Formula & Symmetry & experiment & Functional & Remark & Volume [Å³ per atom] \\
\hline
2H-tin disulfide & - & - & r2SCAN+D3(BJ)-ATM & - & 23.2 \\
vanadium(III) chloride (VCl$_{3}$) & R$\bar{3}$ & volume 22.62 Å³/atom (diffraction) & PBE+D3(BJ) & - & 21.8 \\
dimanganese antimonide (Mn$_{2}$Sb) & P4/nmm & volume 18.17 Å³/atom (diffraction) & GGA-PBEsol & not the ground state & 15.5 \\
VNbS$_{4}$ & Cmmm & - & PET-OMat-S (machine-learned potential) & - & 19.3 \\
PtTe & R-3m & volume 22.65 Å³/atom (diffraction) & GGA-PBEsol & - & 22.5 \\
MnB2 & P6/mmm & volume 7.93 Å³/atom (diffraction) & MACE-MPA-0 (machine-learned potential) & not the ground state & 7.1 \\
Mg$_{2}$CdZnO$_{4}$ & R3m & - & MACE-MPA-0+D3(BJ) (machine-learned potential) & - & 10.4 \\
Ag$_{2}$AlInTe$_{4}$ & C2 & - & PET-OMat-S (machine-learned potential) & - & 33.2 \\